Relaxed structures from a DFT study of Mg on Ge's site in GeO2 (P42/mnm)

They can include metastable forms and reference structures, such as a clean host or a free molecule. Learned potentials proposed many of the starting structures, and made any amorphous part.

A periodic cell (Ge31MgO64), relaxed in HSE06 with forces of up to 0.15 eV/Å left:
96
Lattice="0 8.8233 -5.7402 8.8233 0 -5.7402 -8.8233 0 -5.7402" pbc="T T T"
O 0.905 7.919 -15.665
O -1.338 7.466 -14.359
O 0.855 3.565 -12.924
O -0.859 5.266 -12.919
Ge -2.207 6.619 -12.92
Ge 2.199 6.625 -12.92
O -3.555 7.968 -12.912
O 0.835 7.989 -12.918
O 5.259 7.969 -12.924
O -1.35 3.05 -11.498
Ge 0.002 4.412 -11.486
O -3.065 5.76 -11.482
O 1.355 5.759 -11.495
O -5.775 7.476 -11.466
O -1.357 7.468 -11.482
O 3.065 7.469 -11.495
Ge 4.412 8.821 -11.486
Ge 2.203 2.221 -10.067
O -3.545 3.546 -10.053
O -0.856 5.27 -10.052
O 3.554 5.27 -10.053
Ge 2.223 6.601 -10.059
Ge 6.603 6.621 -10.067
O 0.879 7.945 -10.093
O -0.884 0.885 -9.955
Ge -2.176 2.177 -10.027
O 0.843 3.562 -10.048
O 5.265 3.56 -10.028
O -5.242 5.242 -10.038
Ge -6.538 6.538 -10.047
Ge -2.206 6.617 -10.043
O -3.559 7.966 -10.044
O 5.262 7.981 -10.048
Ge 0.079 8.744 -8.655
Ge -0.08 0.081 -8.569
O 1.358 1.339 -8.619
O -3.087 1.369 -8.59
O 5.757 1.361 -8.605
O -5.758 3.052 -8.608
O -1.368 3.088 -8.59
O 3.051 3.067 -8.616
O 7.463 3.067 -8.605
Ge -4.388 4.388 -8.6
Ge -0.001 4.413 -8.612
Ge 4.386 4.438 -8.624
O 1.367 5.738 -8.634
O -7.464 5.759 -8.618
O -3.052 5.758 -8.608
O 5.757 5.773 -8.616
O -5.758 7.464 -8.618
O -1.359 7.487 -8.605
O 3.086 7.457 -8.634
O 0.883 7.941 -7.269
O -5.263 0.845 -7.175
O 3.557 0.859 -7.179
Ge -6.604 2.204 -7.156
Ge -2.224 2.224 -7.165
Ge 2.205 2.208 -7.18
Ge 6.537 2.287 -7.176
O -3.555 3.555 -7.17
O 0.855 3.555 -7.172
O 5.24 3.584 -7.185
O -5.266 5.266 -7.195
O -0.844 5.263 -7.175
O 3.544 5.28 -7.171
Ge -2.204 6.605 -7.156
Ge 2.175 6.649 -7.196
O -0.88 0.88 -7.13
O 5.774 1.35 -5.758
Ge -4.413 0.004 -5.737
Ge -0.001 0.001 -5.742
O -7.423 1.402 -5.741
O -3.066 1.357 -5.728
O 1.356 1.358 -5.742
O -5.731 3.094 -5.742
O -1.356 3.066 -5.728
O 3.064 3.066 -5.742
Ge -4.412 4.413 -5.742
Ge -0.003 4.414 -5.738
Ge 4.411 4.413 -5.741
O -3.094 5.731 -5.742
O 1.348 5.776 -5.725
O -1.401 7.424 -5.742
O -0.836 0.836 -4.306
O -5.26 0.857 -4.299
O 3.554 0.857 -4.312
Ge -2.2 2.201 -4.303
Ge 2.206 2.207 -4.303
O 0.857 3.559 -4.304
O -0.857 5.26 -4.3
Ge -4.412 0.001 -2.871
Ge 4.411 0.001 -2.872
O 1.337 1.359 -2.864
Ge -0.001 4.413 -2.872
O -0.906 0.907 -1.559
Mg 0 0.001 -0.002

A periodic cell (Ge31MgO64, charge -1, net moment 1 μB), relaxed in HSE06 with forces of up to 0.10 eV/Å left:
96
Lattice="0 8.8233 -5.7402 8.8233 0 -5.7402 -8.8233 0 -5.7402" pbc="T T T"
O 0.889 7.934 -15.69
O -1.363 7.462 -14.352
O 0.851 3.563 -12.918
O -0.857 5.268 -12.916
Ge -2.208 6.618 -12.918
Ge 2.205 6.619 -12.914
O -3.558 7.968 -12.915
O 0.854 7.969 -12.905
O 5.26 7.973 -12.918
O -1.353 3.058 -11.482
Ge -0.005 4.407 -11.482
O -3.061 5.763 -11.482
O 1.352 5.761 -11.481
O -5.767 7.473 -11.482
O -1.356 7.47 -11.482
O 3.063 7.472 -11.482
Ge -4.418 8.819 -11.482
Ge 2.213 2.215 -10.062
Ge 6.608 6.611 -10.062
O 0.855 7.969 -10.059
O -0.89 0.891 -9.951
Ge -2.185 2.186 -10.032
O -3.556 3.556 -10.049
O 0.849 3.562 -10.046
O 5.266 3.557 -10.043
O -5.269 5.269 -10.048
O -0.857 5.268 -10.048
O 3.556 5.268 -10.043
Ge -6.638 6.639 -10.032
Ge -2.207 6.617 -10.046
Ge 2.205 6.619 -10.048
O -3.558 7.968 -10.048
O 5.261 7.973 -10.046
Ge -0.001 0.002 -8.624
O -3.087 1.366 -8.596
O 1.363 1.363 -8.612
O 5.736 1.365 -8.627
O -5.762 3.063 -8.611
O -1.366 3.088 -8.596
O 3.061 3.063 -8.613
O 7.459 3.088 -8.627
Ge -4.412 4.413 -8.614
Ge -0.001 4.412 -8.612
Ge 4.411 4.413 -8.609
O -7.46 5.738 -8.597
O 1.364 5.737 -8.627
O -3.062 5.762 -8.611
O 5.761 5.762 -8.613
O -5.738 7.46 -8.596
O -1.364 7.462 -8.612
O 3.087 7.46 -8.627
O 0.888 7.935 -7.273
O -5.262 0.852 -7.178
O -0.856 0.857 -7.165
O 3.557 0.857 -7.175
Ge -6.61 2.215 -7.162
Ge -2.206 2.206 -7.175
Ge 2.206 2.208 -7.178
Ge 6.637 2.187 -7.192
O -3.557 3.557 -7.181
O 0.855 3.558 -7.175
O 5.268 3.556 -7.175
O -5.267 5.268 -7.181
O -0.851 5.263 -7.178
O 3.554 5.27 -7.175
Ge -2.214 6.61 -7.162
Ge 2.184 6.639 -7.192
Ge -0.001 0.001 -5.742
Ge 4.417 0.006 -5.741
O -7.418 1.406 -5.742
O -3.064 1.353 -5.741
O 1.355 1.356 -5.742
O 5.766 1.353 -5.742
O -5.732 3.094 -5.742
O -1.353 3.065 -5.741
O 3.06 3.062 -5.741
Ge -4.412 4.413 -5.742
Ge 0.004 4.418 -5.742
Ge 4.411 4.413 -5.742
O -3.092 5.732 -5.742
O 1.351 5.767 -5.742
O -1.406 7.419 -5.742
O -5.262 0.852 -4.306
O -0.855 0.856 -4.318
O 3.557 0.858 -4.308
Ge -2.206 2.206 -4.308
Ge 2.206 2.208 -4.305
O 0.856 3.558 -4.308
O -0.852 5.263 -4.306
Ge -4.412 0.001 -2.872
Ge 0 0 -2.859
Ge 4.411 0.001 -2.872
O 1.362 1.363 -2.871
Ge 0 4.413 -2.872
O -0.89 0.891 -1.533
Mg -0.001 0.001 -0.001

A periodic cell (Ge31MgO64, charge -1, net moment 1 μB), relaxed in DD-RSH-CAM with forces of up to 0.19 eV/Å left:
96
Lattice="0 8.8233 -5.7402 8.8233 0 -5.7402 -8.8233 0 -5.7402" pbc="T T T"
O 0.899 7.924 -15.679
O -1.34 7.465 -14.355
O 0.848 3.571 -12.923
O -0.851 5.266 -12.919
Ge -2.201 6.616 -12.916
Ge 2.197 6.627 -12.917
O -3.555 7.968 -12.914
O 0.828 7.995 -12.912
O 5.253 7.976 -12.923
O -1.351 3.048 -11.484
Ge -0.008 4.399 -11.484
Ge 4.398 4.426 -11.475
O -3.052 5.757 -11.482
O 1.348 5.77 -11.489
O -5.772 7.465 -11.469
O -1.357 7.464 -11.478
O 3.054 7.476 -11.489
Ge 2.21 2.221 -10.071
O -3.548 3.548 -10.051
O -5.231 5.231 -10.053
O -0.855 5.259 -10.051
Ge 2.203 6.621 -10.051
Ge 6.603 6.614 -10.071
O -3.566 7.965 -10.051
O 0.851 7.973 -10.055
Ge -2.178 2.179 -10.029
O 0.846 3.566 -10.043
O 5.255 3.568 -10.04
O 3.552 5.272 -10.04
Ge -6.523 6.524 -10.049
Ge -2.204 6.612 -10.04
O 5.258 7.978 -10.043
O -0.89 0.891 -9.929
Ge -0.086 0.086 -8.551
O 1.359 1.341 -8.614
O -3.086 1.373 -8.587
O 5.73 1.374 -8.634
O -5.753 3.06 -8.608
O -1.372 3.086 -8.587
O 3.049 3.053 -8.615
O 7.449 3.094 -8.635
Ge -4.388 4.389 -8.604
Ge 0.001 4.413 -8.611
Ge 4.404 4.419 -8.612
O 1.366 5.739 -8.63
O -7.454 5.758 -8.621
O -3.059 5.753 -8.608
O 5.771 5.775 -8.615
O -5.758 7.454 -8.621
O -1.369 7.451 -8.618
O 3.085 7.458 -8.631
O 0.88 7.943 -7.274
O -5.258 0.842 -7.177
O 3.558 0.852 -7.179
Ge -6.616 2.204 -7.161
Ge -2.23 2.23 -7.166
Ge 2.207 2.201 -7.176
Ge 6.652 2.172 -7.199
O -3.564 3.564 -7.168
O 0.855 3.555 -7.174
O 5.271 3.553 -7.19
O -5.268 5.269 -7.196
O -0.841 5.258 -7.177
O 3.559 5.265 -7.171
Ge -2.204 6.617 -7.161
Ge 2.16 6.663 -7.2
O -0.879 0.88 -7.12
Mg 8.771 0.052 -5.781
Ge 4.439 4.384 -5.763
Ge -4.414 0 -5.742
Ge 0.001 0 -5.717
Ge 4.425 0.008 -5.744
O -7.401 1.409 -5.734
O -3.071 1.368 -5.735
O 1.36 1.358 -5.738
O 5.776 1.351 -5.744
O -5.734 3.1 -5.747
O -1.367 3.072 -5.735
O 3.067 3.052 -5.742
Ge 0 4.415 -5.742
O -3.099 5.734 -5.747
O 1.359 5.773 -5.729
O -1.409 7.401 -5.734
O -5.259 0.846 -4.304
O -0.852 0.852 -4.316
O 3.565 0.855 -4.311
Ge -2.211 2.211 -4.305
Ge 2.212 2.205 -4.3
O 0.859 3.566 -4.311
O -0.845 5.259 -4.304
Ge -4.403 0.008 -2.875
Ge 4.411 0 -2.871
O 1.373 1.369 -2.878
Ge -0.008 4.404 -2.875
Ge 0.001 -0.001 -2.846
O -0.897 0.898 -1.564

A periodic cell (Ge31MgO64, charge -2), relaxed in DD-RSH-CAM with forces of up to 0.13 eV/Å left:
96
Lattice="0 8.8233 -5.7402 8.8233 0 -5.7402 -8.8233 0 -5.7402" pbc="T T T"
O 0.889 7.935 -15.675
O -1.371 7.454 -14.345
O 0.844 3.569 -12.92
O -0.856 5.262 -12.913
Ge -2.208 6.616 -12.924
Ge 2.205 6.619 -12.914
O -3.563 7.968 -12.913
O 0.85 7.973 -12.902
O 5.255 7.979 -12.92
O -1.352 3.053 -11.482
Ge -0.009 4.399 -11.481
O -3.056 5.769 -11.482
O 1.355 5.762 -11.482
O -5.772 7.473 -11.482
O -1.363 7.463 -11.482
O 3.062 7.469 -11.482
Ge -4.426 8.816 -11.482
Ge 2.209 2.21 -10.062
O -0.856 5.262 -10.051
Ge 6.613 6.615 -10.062
O -3.563 7.968 -10.051
O 0.85 7.973 -10.062
Ge -2.166 2.167 -10.03
O -3.557 3.558 -10.049
O 0.845 3.569 -10.044
O 5.263 3.56 -10.041
O -5.267 5.268 -10.049
O 3.559 5.265 -10.042
Ge -2.208 6.616 -10.039
Ge 2.204 6.619 -10.05
Ge -6.658 6.658 -10.03
O 5.254 7.979 -10.044
O -0.89 0.891 -9.935
Ge -0.001 0.001 -8.638
O -3.087 1.37 -8.591
O 1.37 1.371 -8.605
O 5.737 1.371 -8.632
O -5.762 3.064 -8.608
O -1.37 3.088 -8.591
O 3.062 3.064 -8.615
O 7.453 3.087 -8.632
Ge -4.412 4.413 -8.618
Ge -0.001 4.413 -8.612
Ge 4.411 4.413 -8.606
O -7.455 5.737 -8.591
O 1.369 5.738 -8.632
O -3.063 5.762 -8.608
O 5.761 5.762 -8.616
O -5.737 7.455 -8.592
O -1.371 7.454 -8.619
O 3.086 7.455 -8.632
O 0.888 7.935 -7.289
O -5.256 0.846 -7.18
O -0.851 0.852 -7.162
O 3.562 0.857 -7.173
Ge -6.614 2.211 -7.161
Ge -2.206 2.206 -7.174
Ge 2.207 2.209 -7.184
Ge 6.657 2.167 -7.192
O -3.56 3.56 -7.182
O 0.856 3.563 -7.173
O 5.266 3.558 -7.174
O -5.265 5.265 -7.182
O -0.846 5.257 -7.18
O 3.557 5.268 -7.174
Ge -2.21 6.615 -7.161
Ge 2.165 6.658 -7.193
Ge -0.001 0.001 -5.742
Ge 4.425 0.009 -5.742
O -7.396 1.428 -5.742
O -3.063 1.356 -5.742
O 1.361 1.363 -5.742
O 5.771 1.352 -5.741
O -5.728 3.097 -5.741
O -1.356 3.064 -5.742
O 3.055 3.057 -5.742
Ge -4.412 4.412 -5.742
Ge 0.008 4.426 -5.742
Ge 4.411 4.413 -5.741
O -3.097 5.728 -5.742
O 1.351 5.772 -5.741
O -1.428 7.397 -5.742
O -5.255 0.846 -4.304
O -0.851 0.852 -4.321
O 3.562 0.857 -4.311
Ge -2.206 2.206 -4.31
Ge 2.207 2.209 -4.3
O 0.855 3.563 -4.311
O -0.846 5.256 -4.304
Ge -4.412 0.001 -2.871
Ge 4.411 0.001 -2.871
O 1.37 1.371 -2.878
Ge -0.001 4.412 -2.872
Ge 0 0.001 -2.845
O -0.89 0.891 -1.549
Mg 0 0.001 -0.002

A periodic cell (Ge31MgO64, charge -1, net moment 1 μB), relaxed in DD-RSH-CAM with forces of up to 0.14 eV/Å left:
96
Lattice="0 8.8233 -5.7402 8.8233 0 -5.7402 -8.8233 0 -5.7402" pbc="T T T"
O 0.891 7.929 -15.669
O -1.359 7.484 -14.357
Ge 0.088 8.732 -14.293
O 0.836 3.567 -12.918
O -0.856 5.269 -12.914
Ge -2.211 6.622 -12.921
Ge 2.229 6.593 -12.905
O 0.876 7.943 -12.858
O -3.561 7.972 -12.922
O 5.254 7.983 -12.918
O 1.41 1.424 -11.473
O -1.361 3.05 -11.47
Ge -0.002 4.409 -11.48
O 1.364 5.749 -11.478
O -3.068 5.771 -11.485
O 7.397 7.413 -11.474
O -5.777 7.472 -11.487
O -1.362 7.464 -11.483
O 3.07 7.457 -11.477
Ge -4.426 8.814 -11.486
Ge 4.412 8.822 -11.482
Ge 2.22 2.208 -10.069
Ge -2.307 2.306 -10.05
O -3.598 3.594 -10.055
O -5.278 5.276 -10.053
O -0.863 5.26 -10.052
Ge 6.612 6.601 -10.071
O -3.567 7.969 -10.051
O 0.852 7.968 -10.058
O 0.843 3.559 -10.047
O 5.268 3.551 -10.042
O 3.569 5.253 -10.042
Ge -6.646 6.644 -10.031
Ge -2.216 6.62 -10.042
Ge 2.21 6.611 -10.05
O 5.26 7.977 -10.048
O -0.9 0.898 -9.94
O -3.067 1.365 -8.625
O 1.336 1.354 -8.616
O 5.738 1.368 -8.632
O 3.053 3.049 -8.617
O -5.768 3.069 -8.611
O -1.369 3.065 -8.625
O 7.451 3.083 -8.632
Ge -4.437 4.434 -8.605
Ge 0.009 4.419 -8.621
Ge 4.417 4.405 -8.611
O -7.454 5.737 -8.586
O 1.374 5.73 -8.639
O -3.072 5.763 -8.61
O 5.774 5.769 -8.618
O 3.09 7.448 -8.639
O -5.741 7.453 -8.587
O -1.375 7.452 -8.618
Ge 4.402 8.812 -8.62
O 0.897 7.923 -7.312
O -5.254 0.847 -7.187
O -0.828 0.825 -7.172
O 3.553 0.856 -7.174
Ge -6.623 2.207 -7.162
Ge -2.196 2.194 -7.183
Ge 2.198 2.208 -7.181
Ge 6.664 2.157 -7.2
O -3.557 3.552 -7.197
O 0.848 3.558 -7.182
O 5.263 3.558 -7.173
O -5.262 5.259 -7.171
O -0.848 5.252 -7.188
O 3.55 5.272 -7.192
Ge -2.21 6.619 -7.161
Ge 2.169 6.652 -7.202
O -3.056 1.349 -5.755
O -1.353 3.054 -5.754
Ge 4.381 4.44 -5.766
Mg 0.053 8.768 -5.786
Ge -0.003 0.001 -5.713
O 1.357 1.358 -5.743
O 5.771 1.357 -5.728
O -5.727 3.088 -5.746
O 3.05 3.067 -5.746
Ge -4.4 4.397 -5.74
Ge 0.007 4.423 -5.746
O -3.09 5.722 -5.746
O 1.35 5.774 -5.746
O -5.258 0.846 -4.307
O -0.855 0.853 -4.316
O 3.563 0.861 -4.312
Ge -2.204 2.202 -4.316
Ge 2.201 2.213 -4.304
O 0.851 3.564 -4.312
O -0.847 5.257 -4.307
Ge -4.412 0.002 -2.872
Ge -0.001 -0.001 -2.852
O 1.37 1.373 -2.879
Ge -0.005 4.41 -2.873
O -0.882 0.881 -1.54

A periodic cell (Ge31MgO64), relaxed in DD-RSH-CAM with forces of up to 0.15 eV/Å left:
96
Lattice="0 8.8233 -5.7402 8.8233 0 -5.7402 -8.8233 0 -5.7402" pbc="T T T"
O 0.888 7.935 -15.679
O -1.365 7.46 -14.355
O 0.851 3.568 -12.916
O -0.855 5.262 -12.917
Ge -2.208 6.617 -12.915
Ge 2.206 6.619 -12.912
O -3.563 7.97 -12.917
O 0.853 7.97 -12.904
O 5.256 7.973 -12.916
O -1.351 3.05 -11.482
Ge -0.005 4.412 -11.481
O -3.059 5.765 -11.482
O 1.354 5.764 -11.481
O -5.776 7.474 -11.482
O -1.359 7.466 -11.482
O 3.059 7.47 -11.481
Ge -4.413 8.82 -11.482
Ge 2.22 2.223 -10.057
Ge 2.205 6.618 -10.05
Ge 6.601 6.603 -10.056
O 0.853 7.97 -10.06
Ge -2.19 2.191 -10.03
O -3.559 3.559 -10.049
O 0.849 3.567 -10.047
O 5.263 3.56 -10.042
O -5.266 5.266 -10.049
O -0.855 5.263 -10.047
O 3.559 5.265 -10.042
Ge -6.633 6.634 -10.031
Ge -2.208 6.617 -10.048
O -3.563 7.97 -10.047
O 5.256 7.974 -10.047
O -0.889 0.89 -9.94
Ge -0.001 0.002 -8.611
O -3.08 1.364 -8.597
O 1.365 1.366 -8.616
O 5.744 1.364 -8.626
O -5.764 3.061 -8.615
O -1.365 3.081 -8.597
O 3.059 3.061 -8.609
O 7.46 3.08 -8.626
Ge -4.412 4.413 -8.614
Ge -0.001 4.413 -8.612
Ge 4.411 4.413 -8.61
O -7.461 5.746 -8.597
O 1.364 5.744 -8.626
O -3.06 5.764 -8.615
O 5.763 5.764 -8.608
O -5.746 7.461 -8.597
O -1.366 7.46 -8.608
O 3.078 7.461 -8.626
O 0.888 7.935 -7.283
O -5.257 0.852 -7.176
O -0.854 0.855 -7.163
O 3.562 0.856 -7.177
Ge -6.602 2.222 -7.166
Ge -2.207 2.207 -7.173
Ge 2.206 2.209 -7.175
Ge 6.632 2.191 -7.193
O -3.561 3.561 -7.181
O 0.853 3.562 -7.177
O 5.264 3.559 -7.175
O -5.264 5.265 -7.181
O -0.85 5.258 -7.176
O 3.558 5.266 -7.175
Ge -2.221 6.603 -7.167
Ge 2.189 6.634 -7.194
Ge 0 0.001 -5.742
Ge 4.411 0.005 -5.742
O -7.408 1.416 -5.742
O -3.06 1.356 -5.741
O 1.358 1.359 -5.742
O 5.774 1.351 -5.742
O -5.734 3.091 -5.742
O -1.356 3.061 -5.741
O 3.058 3.06 -5.742
Ge -4.412 4.413 -5.741
Ge 0.004 4.413 -5.742
Ge 4.411 4.413 -5.742
O -3.09 5.735 -5.742
O 1.35 5.776 -5.741
O -1.417 7.409 -5.741
O -5.257 0.852 -4.307
O -0.854 0.855 -4.32
O 3.561 0.856 -4.306
Ge -2.206 2.207 -4.31
Ge 2.207 2.208 -4.308
O 0.854 3.563 -4.306
O -0.852 5.258 -4.308
Ge -4.412 0.001 -2.872
Ge 0 0 -2.872
Ge 4.411 0.001 -2.872
O 1.364 1.366 -2.868
Ge -0.001 4.413 -2.872
O -0.89 0.89 -1.544
Mg -0.001 0.001 -0.001

A periodic cell (Ge31MgO64, net moment 2 μB), relaxed in DD-RSH-CAM:
96
Lattice="0 8.8233 -5.7402 8.8233 0 -5.7402 -8.8233 0 -5.7402" pbc="T T T"
O 0.906 7.918 -15.657
O -1.342 7.468 -14.359
O 0.848 3.564 -12.924
O -0.855 5.266 -12.92
Ge -2.208 6.62 -12.921
Ge 2.203 6.621 -12.924
O -3.558 7.973 -12.911
O 0.829 7.995 -12.918
O 5.259 7.976 -12.924
O -1.354 3.046 -11.498
Ge 0.001 4.412 -11.487
O -3.061 5.764 -11.482
O 1.361 5.762 -11.498
O -5.779 7.471 -11.466
O -1.359 7.465 -11.482
O 3.062 7.463 -11.498
Ge 2.204 2.224 -10.068
O -3.551 3.551 -10.052
O -0.852 5.268 -10.052
O 3.556 5.268 -10.052
Ge 2.227 6.597 -10.061
Ge 6.6 6.62 -10.068
O 0.881 7.943 -10.101
Ge -2.175 2.176 -10.025
O 0.839 3.566 -10.049
O 5.258 3.566 -10.028
O -5.236 5.236 -10.041
Ge -6.523 6.524 -10.045
Ge -2.205 6.617 -10.043
O -3.559 7.97 -10.043
O 5.257 7.985 -10.049
O -0.885 0.886 -9.943
Ge 0.09 8.734 -8.672
Ge -0.091 0.092 -8.552
O 1.357 1.342 -8.619
O -3.084 1.372 -8.59
O 5.757 1.367 -8.604
O -5.762 3.048 -8.607
O -1.372 3.085 -8.59
O 3.046 3.063 -8.616
O 7.457 3.067 -8.604
Ge -4.386 4.386 -8.6
Ge -0.001 4.413 -8.612
Ge 4.385 4.439 -8.623
O 1.37 5.74 -8.634
O -7.458 5.759 -8.619
O -3.048 5.762 -8.607
O 5.761 5.777 -8.616
O -5.758 7.458 -8.619
O -1.357 7.483 -8.605
O 3.083 7.454 -8.634
O 0.884 7.94 -7.28
O -5.258 0.841 -7.174
O 3.558 0.856 -7.18
Ge -6.601 2.206 -7.156
Ge -2.228 2.229 -7.163
Ge 2.203 2.209 -7.18
Ge 6.522 2.302 -7.178
O -3.557 3.557 -7.171
O 0.851 3.558 -7.171
O 5.235 3.589 -7.183
O -5.259 5.259 -7.195
O -0.84 5.259 -7.174
O 3.55 5.274 -7.172
Ge -2.205 6.601 -7.156
Ge 2.174 6.65 -7.198
O -0.882 0.883 -7.123
O 5.778 1.354 -5.758
Ge -4.413 0.003 -5.736
Ge -0.001 0.001 -5.742
Ge 4.411 0 -5.747
O -7.415 1.409 -5.741
O -3.063 1.363 -5.725
O 1.358 1.36 -5.742
O -5.731 3.094 -5.742
O -1.362 3.064 -5.725
O 3.06 3.062 -5.742
Ge -4.412 4.413 -5.742
Ge -0.002 4.413 -5.736
Ge 4.411 4.413 -5.742
O -3.093 5.732 -5.742
O 1.353 5.779 -5.725
O -1.409 7.416 -5.742
O -5.261 0.85 -4.299
O -0.83 0.83 -4.305
O 3.556 0.853 -4.312
Ge -2.204 2.205 -4.299
Ge 2.207 2.205 -4.303
O 0.854 3.559 -4.303
O -0.849 5.261 -4.299
Ge -4.412 0.001 -2.872
Ge 4.411 0.001 -2.872
O 1.341 1.358 -2.865
Ge -0.001 4.413 -2.872
O -0.907 0.907 -1.566
Mg -0.001 0.001 -0.002

A periodic cell (Ge31MgO64, net moment 2 μB), relaxed in HSE06 with forces of up to 0.13 eV/Å left:
96
Lattice="0 8.8233 -5.7402 8.8233 0 -5.7402 -8.8233 0 -5.7402" pbc="T T T"
O 0.906 7.917 -15.666
O -1.338 7.468 -14.359
O 0.853 3.564 -12.923
O -0.859 5.266 -12.919
Ge -2.206 6.62 -12.919
Ge 2.198 6.626 -12.922
O -3.553 7.968 -12.913
O 0.831 7.993 -12.918
O 5.26 7.971 -12.924
O -1.351 3.049 -11.496
Ge 0.001 4.411 -11.485
O -3.065 5.76 -11.482
O 1.356 5.758 -11.497
O -5.777 7.474 -11.467
O -1.356 7.469 -11.482
O 3.066 7.468 -11.497
Ge 2.203 2.22 -10.068
O -3.548 3.548 -10.053
O -0.857 5.272 -10.051
O 3.552 5.272 -10.054
Ge 2.224 6.599 -10.061
Ge 6.604 6.621 -10.068
O 0.88 7.944 -10.091
O -0.885 0.886 -9.953
Ge -2.174 2.175 -10.025
O 0.843 3.561 -10.047
O 5.263 3.561 -10.027
O -5.242 5.243 -10.038
Ge -6.536 6.537 -10.045
Ge -2.205 6.619 -10.045
O -3.559 7.966 -10.045
O 5.262 7.981 -10.047
Ge 0.08 8.744 -8.656
Ge -0.081 0.082 -8.567
O 1.356 1.338 -8.619
O -3.088 1.369 -8.589
O 5.754 1.363 -8.606
O -5.76 3.052 -8.607
O -1.368 3.088 -8.589
O 3.05 3.066 -8.616
O 7.461 3.069 -8.606
Ge -4.385 4.385 -8.599
Ge -0.001 4.413 -8.612
Ge 4.383 4.441 -8.624
O 1.367 5.737 -8.634
O -7.463 5.756 -8.618
O -3.051 5.76 -8.607
O 5.759 5.774 -8.616
O -5.755 7.463 -8.618
O -1.357 7.487 -8.605
O 3.087 7.457 -8.634
O 0.884 7.94 -7.27
O -5.264 0.845 -7.176
O 3.558 0.859 -7.178
Ge -6.605 2.205 -7.155
Ge -2.226 2.226 -7.163
Ge 2.204 2.207 -7.179
Ge 6.535 2.288 -7.178
O -3.553 3.554 -7.169
O 0.856 3.554 -7.172
O 5.241 3.582 -7.185
O -5.265 5.265 -7.197
O -0.844 5.264 -7.176
O 3.546 5.278 -7.17
Ge -2.204 6.606 -7.155
Ge 2.173 6.651 -7.199
O -0.881 0.881 -7.133
O 5.775 1.351 -5.756
Ge -4.414 0.002 -5.738
Ge -0.001 0.001 -5.742
Ge 4.413 -0.001 -5.745
O -7.424 1.401 -5.741
O -3.067 1.357 -5.726
O 1.355 1.356 -5.742
O -5.73 3.095 -5.742
O -1.357 3.067 -5.726
O 3.064 3.066 -5.742
Ge -4.412 4.413 -5.742
Ge -0.002 4.415 -5.739
Ge 4.411 4.413 -5.742
O -3.095 5.731 -5.742
O 1.35 5.777 -5.727
O -1.401 7.425 -5.742
O -0.832 0.832 -4.306
O -5.261 0.854 -4.3
O 3.552 0.857 -4.311
Ge -2.199 2.2 -4.301
Ge 2.205 2.206 -4.304
O 0.857 3.56 -4.305
O -0.854 5.261 -4.3
Ge -4.412 0.001 -2.872
Ge 4.411 0.001 -2.871
O 1.336 1.357 -2.864
Ge -0.001 4.412 -2.872
O -0.907 0.908 -1.557
Mg -0.001 0.001 -0.001

A periodic cell (Ge31MgO64, charge -1, net moment 1 μB), relaxed in HSE06 with forces of up to 0.17 eV/Å left:
96
Lattice="0 8.8233 -5.7402 8.8233 0 -5.7402 -8.8233 0 -5.7402" pbc="T T T"
O 0.899 7.924 -15.684
O -1.334 7.468 -14.358
O 0.854 3.568 -12.927
O -0.851 5.269 -12.921
Ge -2.2 6.615 -12.922
Ge 2.195 6.629 -12.925
O -3.551 7.966 -12.911
O 0.831 7.992 -12.91
O 5.256 7.97 -12.927
O 1.414 1.4 -11.469
O -1.347 3.055 -11.483
O 3.09 3.101 -11.486
Ge -0.007 4.399 -11.486
Ge 4.399 4.424 -11.481
O 5.723 5.734 -11.486
O -3.055 5.757 -11.485
O 1.349 5.767 -11.493
O 7.423 7.41 -11.469
O -5.773 7.472 -11.467
O -1.356 7.466 -11.482
O 3.056 7.475 -11.493
Ge 0.002 8.822 -11.452
Ge 2.209 2.221 -10.068
O -5.237 5.237 -10.054
O -0.854 5.262 -10.052
Ge 2.204 6.62 -10.051
Ge 6.602 6.615 -10.068
O -3.56 7.958 -10.051
Ge -2.179 2.18 -10.033
O -3.545 3.545 -10.049
O 0.85 3.564 -10.044
O 5.256 3.568 -10.041
O 3.55 5.274 -10.042
Ge -6.532 6.533 -10.045
Ge -2.202 6.609 -10.041
O 0.856 7.967 -10.049
O 5.26 7.974 -10.044
O -0.89 0.89 -9.94
Ge -0.08 0.081 -8.562
O 1.356 1.334 -8.617
O -3.089 1.369 -8.588
O 5.73 1.376 -8.634
O -5.753 3.062 -8.605
O -1.369 3.09 -8.588
O 3.053 3.059 -8.617
O 7.448 3.094 -8.634
Ge -4.392 4.393 -8.603
Ge 0.002 4.413 -8.611
Ge 4.406 4.418 -8.608
O 1.369 5.734 -8.628
O -7.47 5.757 -8.622
O -3.062 5.753 -8.605
O 5.765 5.771 -8.617
O -5.756 7.47 -8.622
O -1.366 7.454 -8.618
O 3.09 7.455 -8.628
Ge 4.41 8.822 -8.611
O 0.882 7.942 -7.263
O -5.261 0.842 -7.175
O 3.554 0.852 -7.181
Ge -6.618 2.199 -7.159
Ge -2.228 2.229 -7.166
Ge 2.209 2.201 -7.181
Ge 6.652 2.171 -7.193
O 5.276 3.548 -7.187
O -3.559 3.559 -7.172
O 0.858 3.552 -7.171
O -5.274 5.275 -7.194
O -0.841 5.261 -7.175
O 3.555 5.269 -7.171
Ge -2.199 6.618 -7.159
Ge 2.16 6.664 -7.195
O -0.878 0.878 -7.122
Mg 8.775 0.048 -5.775
Ge 4.439 4.385 -5.762
Ge -4.415 0.001 -5.737
Ge 4.424 0.007 -5.746
O 5.769 1.347 -5.743
O -3.074 1.361 -5.737
O 1.358 1.356 -5.742
O -1.361 3.075 -5.737
O 3.067 3.056 -5.745
Ge -0.001 4.415 -5.737
O 1.352 5.773 -5.727
O -5.267 0.851 -4.304
O -0.856 0.856 -4.311
O 3.562 0.855 -4.312
Ge -2.212 2.212 -4.309
Ge 2.215 2.202 -4.301
O 0.866 3.56 -4.311
O -0.85 5.267 -4.304
Ge -4.401 0.013 -2.879
O 1.37 1.366 -2.878
Ge -0.012 4.401 -2.879
Ge 0.001 -0.001 -2.843
O -0.897 0.897 -1.553
